Simulation summary

SevenNet-0 (machine-learned potential) gives Cs1 Na1 S2 Zn1 [C2/c, monoclinic] an average volume per atom of 27.1 Å3/atom.
PET-OMAD-S (machine-learned potential) gives Au3 Cu3 Ga2 [Fmmm, orthorhombic] an average volume per atom of 14.5 Å3/atom.
DFT (r2SCAN) predicts that La1 O6 Po1 Rh1 [P312, trigonal] has an average volume per atom of 14.5 Å3/atom.
PET-OMat-S (machine-learned potential) predicts that In2 Mg1 O4 [R3m, rhombohedral] has an average volume per atom of 13.1 Å3/atom.
When Ta2O5 (Pmmm) is measured, the volume is 12.73 Å³/atom (diffraction). DFT (r2SCAN) predicts that B-Ta2O5 has an average volume per atom of 12.0 Å3/atom.
DFT (LDA) predicts that Ge1 N2 Na2 [I4/mmm, tetragonal] has an average volume per atom of 15.4 Å3/atom.
DFT (r2SCAN) gives Al2 As1 B1 P2 [I-4m2, tetragonal] (under biaxial strain of -0.8% in the (001) plane) an average volume per atom of 17.9 Å3/atom.
PET-MAD-S 1.6 (machine-learned potential) predicts that CaZnSi3 [I4mm] has an average volume per atom of 18.1 Å3/atom.
r2SCAN+D4 predicts that As1 Au3 Te4 [I-42m, tetragonal] (under biaxial strain of +2.25% in the (001) plane) has an average volume per atom of 30.5 Å3/atom.
r2SCAN+SOC gives HfFeNiSi2 [I-4m2] (-2.4% uniaxial strain along [001]) an average volume per atom of 13.1 Å3/atom.
SevenNet-0 (machine-learned potential) gives LaCoIrGe2 [I-4m2] an average volume per atom of 18.5 Å3/atom.
DFT (r2SCAN) gives Gd3 Rh1 Zn2 [P4/mmm, tetragonal] an average volume per atom of 22.1 Å3/atom.
r2SCAN+SOC gives CaLa2Zn [P4/mmm] (+0.8% biaxial strain in the (100) plane) an average volume per atom of 34.3 Å3/atom.
OFR2 predicts that Hf1 W3 [P4/mmm, tetragonal] has an average volume per atom of 16.6 Å3/atom.
Experimentally, Ga2O3 (C2/m) at ambient pressure has a volume of 10.44 Å³/atom (273 K, diffraction). DFT-PBEsol predicts that beta-Ga2O3 (at 5 gigapascals) has an average volume per atom of 10.3 Å3/atom.
DFT (r2SCAN) predicts that Cd1 P2 Sr2 [P3m1, trigonal] has an average volume per atom of 29.0 Å3/atom.
optPBE-vdW gives Mo2Ge3 [I4/mmm] an average volume per atom of 15.6 Å3/atom.
HSE12s predicts that Cu4 Rh1 [I4/m, tetragonal] has an average volume per atom of 12.4 Å3/atom.
DFT (r2SCAN) gives ScRu3C [Pm-3m] an average volume per atom of 13.3 Å3/atom.
DFT-PBEsol predicts that PbGeSiN4 [Imma] has an average volume per atom of 11.1 Å3/atom.
DFT-PBEsol gives Au1 Ga1 Se4 Si1 [I-4, tetragonal] an average volume per atom of 24.2 Å3/atom.
DFT (r2SCAN) gives CdIn2SnO6 [R3] (+1.5% uniaxial strain along [1-100]) an average volume per atom of 12.9 Å3/atom.
DFT-PBEsol gives Br1 Cl5 Cs1 Sb1 Zn1 [P1, triclinic] an average volume per atom of 33.4 Å3/atom.
DFT (r2SCAN) gives Ba1 Ge1 In1 [P3m1, trigonal] an average volume per atom of 31.8 Å3/atom.